Calculated properties

Crystal, Symmetry, System, Functional, Remark, Result, expt.
monoclinic La2SiO5, -, -, DFT (r2SCAN), -, density 5.46 g/cm³; energy relative to the most stable decomposition products -35 meV per atom; atomisation energy per atom 6.95 eV atom⁻¹, -
Na2BSO4F3(302) surface, P-1, -, r2SCAN+rVV10, -, surface energy γ 0.38 J/m^2, -
ZrPdAs(021) surface, Pmmn, -, DFT (r2SCAN), -, surface energy γ 1.43 J/m^2, -
MnAlCl6, C2, -, r2SCAN+rVV10, -, E_form -1.62 eV atom⁻¹, -
Ra5Ga6O14, Cmc21, -, hybrid DFT (HSE06), -, theoretical electronic band gap 4.02 eV, -
Ba3La8AuF32, P1, -, PBE0, the magnetic order is undecided, magnetization M 0.02 μB per atom, -
La6SbBr8, R-3, neutral Br vacancy, r2SCAN+rVV10, -, vacancy-induced change in total magnetic moment 0.00 μB, -
NiPSe3, C2/m, -, r2SCAN+rVV10, -, sliding energy barrier 1.27 meV Å⁻²; sliding energy barrier (higher value if there are two interlayer gaps) 1.27 meV Å⁻², -
PtB, R-3m, dilute Ir dopant, DFT (r2SCAN), -, Pt-site substitutional solution enthalpy of Ir -0.08 eV; solution energy of Ir on the Pt site at saturation 0.46 eV; volume change per Ir atom substituting for Pt -0.7 Å^3; binding energy between a vacancy and substitutional iridium on the platinum site -0.11 eV, -
P2Te4O13, P21/c, -, DD-r2SCANH with spin-orbit coupling, -, theoretical electronic band gap 5.41 eV, -
TmPtGa, Pnma, -, DFT (r2SCAN), -, E_form -1.24 eV atom⁻¹, -
Cs2MnCl6, Fm-3m, -, r2SCAN+U+rVV10, -, density 3.44 g/cm³; energy relative to the most stable decomposition products -46 meV per atom, -
Ni3ZnB2, C2/m, (001) surface, DFT (r2SCAN), "on (001), with the saddle 0.26 eV below the gas", r2SCAN E_act for surface dissociation of H2S (gas-phase initial state) 0.00 eV, -
Cd4BeTe5, I-4, -, vdW-DF3-opt2, -, theoretical electronic band gap 0.96 eV, -
Cu4ZnGe2S7(100) surface, Cc, -, DFT (r2SCAN), -, surface energy γ 0.52 J/m^2, -
GeSb2Se4, R-3m, -, G0W0 with spin-orbit coupling, -, theoretical electronic band gap 0.42 eV, -
Sc3CoC4, Immm, -, r2SCAN+rVV10, -, V/N 11.0 Å³/atom, "volume = 11.11 Å³/atom (293 K, diffraction)"
Ca8La8Fe8Sn7AsO48, P1, -, r2SCAN+U, -, E_form -2.66 eV atom⁻¹, -
In2Ga3P3Te3, Cm, -, hybrid DFT (HSE06), -, magnetization M 0.00 μB per atom, -
Zn3As2, P42/nmc, -, r2SCAN+rVV10, -, E_form -0.20 eV atom⁻¹, formation enthalpy = -136 kJ/mol
As8Se3S9, P-1, -, DD-RSH-CAM, -, theoretical band gap energy Eg from DD-RSH-CAM 1.50 eV, -
Bi8In3Nb4MoO28, P1, -, DFT (r2SCAN), -, density 7.67 g/cm³; energy relative to the most stable decomposition products 53 meV per atom; atomisation energy per atom 5.05 eV atom⁻¹, -
Sc2CuSi, P21/m, -, r2SCAN+rVV10, -, density 4.21 g/cm³; energy relative to the most stable decomposition products 41 meV per atom; atomisation energy per atom 4.93 eV atom⁻¹; DOS at the Fermi level 0.60 per eV per atom, -
CaRe2O8, P-3m1, -, DFT (r2SCAN), -, density 4.37 g/cm³; energy relative to the most stable decomposition products -150 meV per atom; atomisation energy per atom 5.79 eV atom⁻¹, CaRe2O8 (phase not stated): density = 4.94 g/cm³